crystal  space group  case  experiment  method  remark  result
ordered BeS₀.₅Se₀.₅  I-42d, no. 122  +1.6% uniaxial strain along [100]  -  DFT-PBEsol  -  cell volume per atom 15.6 Å^3/atom
palladium silicide  P4/nmm, no. 129  -  -  r2SCAN+SOC  -  D(E) averaged from about 0.2 eV below to about 0.2 eV above E_F 0.128 states/eV per atom
PtGeSi  P-62m  -  -  DFT-PBEsol  -  cell volume per atom 16.2 Å^3/atom
Ni3Ga  I4/mmm  -  -  DFT (r2SCAN)  -  cell volume per atom 11.1 Å^3/atom
LaScInN₃  P2/m, no. 10  -  -  DFT-PBEsol  doubtful  average ε_∞ 11.05; directionally averaged long-wavelength refractive index 3.324
ZrPdGeSi  Pmn2₁, no. 31  -  -  PET-MAD-S 1.6 (machine-learned potential)  -  frequency of the lowest Γ-point optical mode (negative values denote imaginary frequencies) 74.68 cm-1
Ta₂NbPd  P4/mmm, no. 123  -  -  PET-OMat-S (machine-learned potential)  -  isotropic shear modulus μ (Hill approximation) 60.12 GPa; Young's modulus E in the Hill approximation 163.2 GPa; elastic stiffness constant C11 281.7 GPa; elastic stiffness constant C12 139.3 GPa; elastic stiffness constant C13 155.2 GPa; elastic stiffness constant C33 249.5 GPa
CoPdB₂  Amm2, no. 38  -  -  hybrid DFT (HSE06)  -  frequency of the lowest Γ-point optical mode (negative values denote imaginary frequencies) 186.1 cm-1
boron nitride  P-6m2, no. 187  -3% uniaxial strain along [1-100]  -  GFN1-xTB (tight binding)  -  strain energy 20.75 meV atom⁻¹; uniaxial tensile stress (negative in compression) -24.12 GPa
WC-type NbN  P-6m2  -  volume = 10.44 Å³/atom (diffraction)  r2SCAN+SOC  -  cell volume per atom 10.9 Å^3/atom
Fr₂GeCl₄  I4/mmm, no. 139  -  -  HISS  -  frequency of the lowest Γ-point optical mode (negative values denote imaginary frequencies) -161.2 cm-1
ordered Sn₀.₃₇₅Si₀.₆₂₅  R3m, no. 160  -  -  MACE-MPA-0 (machine-learned potential)  -  formation energy from the elements 0.15 eV per atom
Cs₂SeI₄  I4/mmm, no. 139  -3% biaxial strain in the (001) plane  -  DFT (LDA)  -  cell volume per atom 44.0 Å^3/atom
YAuS2  R-3m  -  -  DFT-PBEsol  -  density 5.594 g/cm³; mean distance to the closest neighbouring atom 2.382 Å; lattice parameter a 4.056 Å; unit cell dimension c 21.87 Å; mean first-shell distance at the S site 2.270 Å
Ca₂SnF₈  C2/m, no. 12  -  -  DFT-PBEsol  -  cell volume per atom 13.8 Å^3/atom
niobium trialuminide  P4/mmm, no. 123  -  -  PET-OMAD-S (machine-learned potential)  -  bulk modulus K 105 GPa